orthorhombic NiGe (Pnma), (001) surface, 8.6 Å film; r2SCAN; E_surf: 1.57 J m-2
Rb₂Hg₇ (P3̄m1), Ba_Rb, 16.7% Ba; PBEsol; lattice constant a: 6.824 angstrom; lattice constant c: 6.412 angstrom; average distance from the impurity site to the 18 nearest atoms: 3.842 angstrom; volumetric strain based on volume per atom: -1.572 %
AuCuSn₈ (C222); PET-MAD-S 1.6 (machine-learned potential); min. optical phonon freq. at Γ (imag. as negative): 33.04 cm-1
MnNiO2 (P4/mmm), (110) surface, 8.7 Å film; PBE (remark: not the ground state; doubtful); magnetization M: 1.54 μ_B/atom
IrCo₂Al (Immm), (010) slab, 8.2 Å film; PBE; N(E) within ~0.2 eV of EF: 1.064 states/eV per atom; spin polarization near EF: -48.81 %; maximum atom-resolved spin moment: 1.649 μ_B
wurtzite cadmium telluride (P6₃mc); PBEsol; mean atomic volume: 34.2 Å^3/atom [experimental value: CdTe (F-43m): volume 34.01 Å³/atom (diffraction)]
CdBiO2Br (P21/m); MACE-MPA-0 (machine-learned potential); mean atomic volume: 21.7 Å^3/atom
SnGe (R-3m), (0001) surface, 7.1 Å film, hydrogen-capped; PBE; VBM depth below vacuum: 4.64 eV